At the GGA-PBE level, a (0001)-oriented hcp Cd surface (15.9 Å thick film) shows a work function of 3.85 eV. Experiment gives Cd (hexagonal close-packed, P63/mmc) a work function of 4.07 eV (photoelectric).

At the PW91 level, a (11-20)-oriented ordered ZnSe0.5Te0.5 surface (P3m1, no. 156) (8.3 Å thick film) (remark: doubtful: it includes the strain energy of another functional's geometry) shows a specific surface energy of 0.24 J m-2.

At the vdW-DF level, a (010)-oriented CdAl2SnSb4 surface (Cm, no. 8) (11.2 Å thick film) shows a valence band maximum below the vacuum level of 4.63 eV.

According to PBE+D3(BJ), a substitutional Al impurity at the In site in InGaNAs (I212121, no. 24) (1 out of 8) (remark: doubtful: the cell isn't fully relaxed) has a ΔE_sub of -1.18 eV.

According to SCAN, a (100)-oriented LiBeAs surface (P4/nmm, no. 129) (14.9 Å thick film) (remark: doubtful: it includes the strain energy of another functional's geometry) has a specific surface energy of 0.66 J m-2.

According to LDA, a neutral vacancy on the Se sublattice in a sheet of GaSe (supercell size: 64 atoms, chemical potential limit: Ga-rich) (remark: doubtful: it includes the strain energy of another functional's geometry) has a ΔEf of 1.99 eV.

At the HSE06@PBE level, a (110) film of MgO (about 8 Å thick, with Cd for the outermost Mg) shows a theoretical band gap of 2.36 eV.

At the r²SCAN level, a neutral Te antisite on the Se site (site 2 of 2) in ordered CdSe0.5Te0.5 (P2, no. 3) (24 atoms/cell) shows a theoretical maximum gap around the Fermi energy of 1.047 eV and a theoretical highest occupied to lowest unoccupied eigenvalue gap of 1.047 eV.

At the PBE0@PBE level, the (010) surface of GeSiO4 (Pc) (7.1 Å film) shows a valence band maximum below the vacuum level of 9.76 eV.

At the GGA-PBEsol level, Ga4P3N (P-43m, no. 215) shows an E_f of -0.31 eV per atom.

At the GGA-PBE level, the (110) surface of HfSiO4 (F-43m) (5.8 Å film) shows a valence band maximum below the vacuum level of 5.33 eV.

According to WC, SiC (P-6m2, no. 187) has a theoretical band gap of 0.45 eV. Measurements on SiC (2H, P63mc) find a band gap of 3.2 eV.

At the GGA-PBEsol level, Au2Cu2InSn3 (P3m1, no. 156) shows a mean atomic volume of 20.1 A^3/atom.

According to PET-MAD-S 1.6+D3(BJ) (machine-learned potential), a neutral H interstitial in Mo4S5Se3 (Pm) (24-atom cell, from the pure elements) has a ΔEf of 0.52 eV.

At the HSE level, a neutral Ti vacancy (site 1 of 2) in Ti2Pt2GeSi (P-4m2) (under -0.75% of biaxial strain in the (001) plane, 48-atom cell) (remark: doubtful) shows a M_tot per cell of 2 μ_B.

At the PBE+D3(BJ) level, InS (P63/mmc, no. 194) shows a length of lattice vector a of 3.878 Å, a c of 16.19 Å, a calculated density of 4.627 g/cc, an average nearest-neighbour interatomic distance of 2.533 Å and an average spacing between adjacent layers of 8.094 Å. As measured, InS (Pnnm) has a density of 5.18 g/cm³.

According to HSE06+D3(BJ), Bi4Sb4S6Te5Se (Pm, no. 6) has a theoretical band gap of 0.84 eV.

At the PBE+D3(BJ) level, a (11-20)-oriented wurtzite AlSb surface (P63mc, no. 186) (4.4 Å thick film) shows an electron affinity χ of 3.76 eV. In the lab, AlSb (zincblende, F-43m) shows an electron affinity of 3.6 eV (300 K).

According to GGA-PBE, Cs2KScH6 (Fm-3m, no. 225) has an incompressibility of 17 GPa.

At the GGA-PBEsol level, Li2TaNbS6 (R3, no. 146) shows a length of lattice vector a of 6.151 Å, a c of 17.41 Å, a calculated density of 4.192 g/cc, an average nearest-neighbour interatomic distance of 2.378 Å and an avg. distance from Li to its 6 NNs of 2.564 Å.

According to GGA-PBE, a (100)-oriented C54 TiSi2 surface (6.0 Å thick film) has a work function of 3.99 eV. As measured, TiSi2 (Fddd) has a work function of 3.95 eV.

At the GGA-PBEsol level, a neutral vacancy on the O sublattice (site 5 of 5) in Pb2TiSnO6 (Amm2, no. 38) (30 atoms/cell) shows a theoretical maximum gap around the Fermi energy of 1.975 eV and a theoretical highest occupied to lowest unoccupied eigenvalue gap of 1.975 eV.

According to SCAN, a (110)-oriented cubic AlP surface (9.7 Å thick film) (remark: doubtful: it includes the strain energy of another functional's geometry) has a specific surface energy of 1.07 J m-2.

According to r²SCAN, a substitutional In impurity at the Ag site in B11 TiAg (P4/nmm, no. 129) (6.25% In substitution) has a length of lattice vector a of 2.909 Å, a c of 8.164 Å, a mean dopant-site bond length (CN = 12) of 2.949 Å and a per-atom volume change ΔV/V0 of 0.827 %.

At the GGA-PBEsol level, the (100) surface of In4GaPAs4 (I-4m2) (4.2 Å film) shows an average nearest-neighbour interatomic distance of 2.513 Å, a distance between the top and bottom atomic planes of the slab of 2.984 Å and a smallest interatomic separation of 2.404 Å.

At the SCAN level, Hf2MoSiC4 (P3m1, no. 156) shows a density of states within about 0.4 eV of the Fermi energy of 0.250 states/eV per atom.

According to GGA-PBEsol, a (100)-oriented NiZnAs2Te2 surface (Pmn21, no. 31) (8.7 Å thick film) has an average nearest-neighbour interatomic distance of 2.431 Å, a distance between the top and bottom atomic planes of the slab of 6.753 Å and a smallest interatomic separation of 2.280 Å.

At the WC level, Co (Im-3m, no. 229) shows a net spin moment of 1.74 μB per atom. When it is measured, the saturation moment per atom is 1.41 μB (bcc).

According to LDA, ordered PbS0.5Se0.5 (P4/mmm, no. 123) has a theoretical smallest direct gap of 0.166 eV. Measurements on PbS0.5Se0.5 (alloy, Fm-3m) find a band gap of 0.33 eV (300 K).

According to LDA, a sheet of WMoSe4 (Pmma) (1 layer) has a valence band maximum below the vacuum level of 5.67 eV.

At the r²SCAN level, CsRbSb2O6 (Fm-3m, no. 225) (remark: doubtful) shows a density of states within about 0.4 eV of the Fermi energy of 0.109 states/eV per atom.

According to GGA-PBEsol, SrPb2BaHF7 (Amm2) has an avg. distance from Pb to its 8 NNs of 2.551 Å.